[Ziman's formula (on r2SCAN's electron-phonon coupling, with PBEsol's spin-orbit correction)] palladium telluride Pd₃Te₂ (Cmcm): temperature coefficient of the phonon-limited resistivity at room temperature (r2SCAN, with any spin-orbit correction) = 0.342 % per K
[r2SCAN+rVV10] BiSc(BO₃)₂ (R3̄): κL along a at room temperature (BTE, r2SCAN) = 5.26 W/m·K, lattice thermal cond. κ_latt ∥ b (T = 300 K, r2SCAN, Boltzmann eq.) = 5.26 W/m·K, lattice thermal conductivity along [001] at room temperature obtained by solving the BTE with r2SCAN force constants = 4.06 W/m·K, Λ at κ_cum/κL = 0.5 (r2SCAN phonon BTE, 300 K) = 16.6 nm, Tr(κL)/3 of the isotopically pure material at room temperature (BTE, r2SCAN functional) = 4.93 W/m·K, relative weight of four-phonon processes in the scattering of heat-conducting phonons at room temperature (r2SCAN Boltzmann transport) = 7.4 %
[AMSET without the carriers' screening of phonons (r2SCAN's bands fitted to HSE06's, with spin-orbit coupling)] CuPN₂ (I4̄2d): relative contribution of polar optical phonons to hole scattering in the pure crystal at 900 K = 95 %, ratio of the maximum p-type power factor along the best axis to the worst-axis power factor at the same carrier concentration (AMSET, 900 K) = 1.6, p-type PF_max (AMSET, best axis, 900 K) = 8.5 μW/(cm K²), electrical conductivity σ computed with AMSET for 10¹⁹ cm⁻³ hole doping at 900 K = 1 S/cm, μp from AMSET at 900 K and 10¹⁹ holes/cm³ = 1 cm² V⁻¹ s⁻¹
[HSEsol] ZnAl₂GeN₄ (I4̄2m): calculated direct band gap = 4.35 eV, crystal density = 4.83 g/cm3, energy relative to competing phases = 11 meV atom⁻¹
[DFT-r2SCAN] Mo3B4 (Immm): 300 K resistivity of 8-nm-wide square nanowires calculated with the r²SCAN functional = 27.6 micro-ohm cm
[HSE06+D3] Y2HfO5 (Cmcm): net magnetization = 0.00 μB/atom
[DFT-HSE06] scandium indium sulfide ScInS₃ (Cmc2₁): net magnetization = 0.00 μB/atom
[Boltzmann equation in r2SCAN+U, with O's mass set to 27] copper chromium oxide CuCrO₂ (R3̄m), temperature: 300, mass of: O, mass: 27.0 (remark: without scattering by spins): orientation-averaged phonon thermal conductivity at room temperature from the Boltzmann transport equation using r²SCAN+U and a modified mass for one element = 55.16 W/m·K, κL along the highest-κL direction with one element's mass modified (BTE, r²SCAN+U, 300 K) = 56.17 W/m·K, minimum over directions of the lattice thermal conductivity κl at room temperature from r2SCAN+U Boltzmann transport with mass substitution on one element = 54.66 W/m·K, κL,max/κL,min at room temperature with the mass of one element modified (r²SCAN+U, BTE) = 1.03, mean lattice thermal conductivity κl at room temperature with all elements monoisotopic and one assigned a different mass (Boltzmann transport, r2SCAN with a Hubbard U) = 56.65 W/m·K, a-axis phonon thermal conductivity κph at room temperature (Boltzmann transport, r2SCAN with Hubbard U, one element's mass artificially changed) = 54.66 W/m·K
[Boltzmann equation in r2SCAN+U, with Na's mass set to 92] Na2Ni3O5 (P-1), temperature: 300, mass of: Na, mass: 92.0 (remark: without scattering by spins): lattice thermal conductivity along the b axis at room temperature (BTE, r2SCAN+U) with the atomic mass of one element modified = 6.97 W/m·K, κL along c at room temperature (r2SCAN+U BTE, modified mass for one element) = 6.16 W/m·K
[r2SCAN, from the optical spectrum] Sc4S3 (Pm-3m): Drude plasma frequency = 4.22 eV
[DFT-r2SCAN] calcium iridium oxide Ca₂Ir₃O₈ (R3̄m), nonmagnetic calculation: crystal density = 7.71 g/cm3, E_coh = 5.33 eV per atom, DOS(EF) = 0.668 per eV per atom
[DFT-HSE06] ordered CdGeAs₀.₅P₁.₅ (C2): calculated band gap = 1.43 eV
[DFT-r2SCAN] strontium gallium tantalum oxide Sr₂GaTaO₆ (P4/mcc): calculated band gap = 3.67 eV
[DFT-r2SCAN] 3R-CaGe₂ (R3̄m): B0 = 57 GPa
[r2SCAN+U] hafnium vanadium oxide HfVO₄ (P2/c), temperature: 300: 4-phonon to total scattering rate ratio τ_4ph⁻¹/τ_tot⁻¹ for heat-carrying modes (phonon BTE, r2SCAN+U, 300 K) = 4.0 %, Λ50 (r2SCAN+U phonon BTE, 300 K) = 40.1 nm
[DFT-r2SCAN] barium hafnium oxide Ba₄Hf₃O₁₀ (I4/mmm): mean atomic volume = 15.5 Å³/atom
[DFT-r2SCAN] BaAlGe (P-6m2): G = 38 GPa, Young modulus = 90 GPa
[r2SCAN, at 300 K with vibrations] SmAlO3 (Pnma): phonon-corrected volume V at room temperature from the r2SCAN meta-GGA = 10.56 Å³/atom [measured: volume = 10.46 Å³/atom (diffraction)]
[r2SCAN+rVV10] Ti8Nb (I4/mmm): crystal density = 5.08 g/cm3, energy relative to competing phases = 96 meV atom⁻¹, E_coh = 5.03 eV per atom, DOS(EF) = 1.49 per eV per atom
[DFT-HSE06] cesium lithium gallium oxide Cs₂Li₃GaO₄ (Ibam): net magnetization = 0.00 μB/atom
[DFT-r2SCAN] Li₃SbO₄ (P2/c): G = 64 GPa, Young modulus = 158 GPa
[DFT-r2SCAN] InAlO3 (P63/mmc), temperature: 300, carriers: holes, doping: 19: ratio of the maximum p-type power factor along the best axis to the worst-axis power factor at the same carrier concentration (AMSET, 300 K) = 2.2, ZT_max (p-type, T = 300 K, κph assumed) = 0.29, deformation potential constant for holes = 1.1 eV, electronic contribution to the dielectric constant as entered in AMSET = 3.6, DC dielectric constant specified in the AMSET settings = 9.9
[r2SCAN+rVV10] Sr2Ge3O8 (P-1): net magnetization = 0.00 μB/atom
[DFT-r2SCAN] TiCuSiAs (P4/nmm): formation energy from the elements = -0.51 eV per atom